[r2SCAN+rVV10] CuSbS2 (Pnma) (remark: doubtful: it includes the strain energy of another functional's geometry): E_f = -0.4 eV/atom; vs expt.: formation enthalpy -126.9 kJ/mol (powder, 298 K, EMF with a Cu+ solid electrolyte)
[DFT-LDA] C15 CaAl₂: E_f = -0.4 eV/atom; vs expt.: formation enthalpy -100 kJ/mol
[DFT (PBE)] ZnAl₂ZrN₄ (Pm, No. 6) (remark: doubtful: it includes the strain energy of another functional's geometry): E_f = -1.0 eV/atom
[DFT-LDA] ThNi₂H₂ (P6/mmm, No. 191): E_f = -0.5 eV/atom
[DFT (PBEsol)] pyrochlore Y₂Mn₂O₇: E_f = -2.7 eV/atom
[PBE+D3(BJ)] Zn₃Se₂Te (P3̄m1, No. 164): E_f = -0.4 eV/atom
[DFT (PBE)] YCr₄Si₂ (P4₂/mnm, No. 136): E_f = -0.2 eV/atom
[DFT-LDA] GeSi₃C₃Sn (P3m1, No. 156) (remark: doubtful: it includes the strain energy of another functional's geometry): E_f = 0.3 eV/atom
[DFT (PBE)] WMn₃O₈ (C2/m, No. 12): E_f = -1.8 eV/atom
[DFT (PBEsol)] PtPdSi (F-43m): E_f = 0.0 eV/atom
[r2SCAN+D3(BJ)] LiCH₃O₃ (Pna2₁, No. 33): E_f = -1.3 eV/atom
[DFT-LDA] ZrTiGe2 (Amm2): E_f = -0.6 eV/atom